Mn$_{6}$Fe$_{7}$ (R$\bar{3}$m, #166); r²SCAN; atomic volume 12.9 Å³ per atom
K$_{4}$OI$_{2}$ (I4/mmm, #139); r²SCAN; atomic volume 34.7 Å³ per atom
Pt$_{3}$Sn$_{2}$Sb (Cmcm, #63); r²SCAN; atomic volume 20.4 Å³ per atom
InAsSe$_{3}$ (R3m, #160); r2SCAN+rVV10; atomic volume 24.2 Å³ per atom
CaGe$_{7}$P$_{10}$ (P1, #1); r²SCAN; atomic volume 21.8 Å³ per atom
MnSn$_{4}$Se$_{5}$ (I4, #79); r²SCAN; atomic volume 26.7 Å³ per atom
As$_{3}$Te$_{2}$Se (P$\bar{3}$m1, #164); r2SCAN+D4; atomic volume 25.5 Å³ per atom
Sr$_{2}$ScCrAsO$_{3}$ (P4/nmm, #129); r²SCAN; atomic volume 16.7 Å³ per atom
PbSi15F64 (P-43m); rev-vdW-DF2; atomic volume 16.2 Å³ per atom
Sr$_{2}$Cu$_{6}$As$_{5}$ (I4/mmm, #139); r²SCAN; atomic volume 17.9 Å³ per atom
Li2BaAu3 (Cmcm); r2SCAN+rVV10; atomic volume 21.6 Å³ per atom
Ni (Fm$\bar{3}$m, #225); r2SCAN+rVV10; atomic volume 10.4 Å³ per atom; vs measured: volume = 10.94 Å³/atom (293 K, diffraction)
D022 VAl$_{3}$, without spin polarization; r²SCAN; atomic volume 14.4 Å³ per atom
LiLaBi2 (P4/nmm); r2SCAN+rVV10; atomic volume 28.2 Å³ per atom
stannite-type Cu$_{2}$CdSiTe$_{4}$; HSE; atomic volume 28.2 Å³ per atom
Cs24Cr7WO28 (P1); HSE; atomic volume 24.7 Å³ per atom
Ba$_{3}$Bi$_{4}$O$_{12}$ (Im$\bar{3}$m, #229); r²SCAN; atomic volume 16.5 Å³ per atom
Cu$_{4}$Al$_{3}$Sb(SO$_{4}$)$_{8}$ (C2/m, #12); r2SCANh; atomic volume 13.1 Å³ per atom
BaMgF$_{4}$ (Cmcm, #63); r2SCAN+rVV10; atomic volume 13.9 Å³ per atom; vs measured: BaMgF4 (Cmc21): volume = 14.50 Å³/atom (200 K, diffraction)
Ti$_{3}$CrCo$_{2}$ (P$\bar{3}$m1, #164); r2SCAN+rVV10; atomic volume 13.3 Å³ per atom
La$_{2}$FeC (Immm, #71); r²SCAN; atomic volume 25.9 Å³ per atom
Ca$_{6}$Zn$_{2}$O (P2$_{1}$/c, #14); r2SCAN+rVV10; atomic volume 27.0 Å³ per atom
Fe$_{2}$Te$_{4}$O$_{11}$ (P2$_{1}$/c, #14); r2SCAN+U; atomic volume 14.5 Å³ per atom; vs measured: volume = 14.27 Å³/atom (diffraction)
PdSnS (P2$_{1}$3, #198); r²SCAN; atomic volume 19.6 Å³ per atom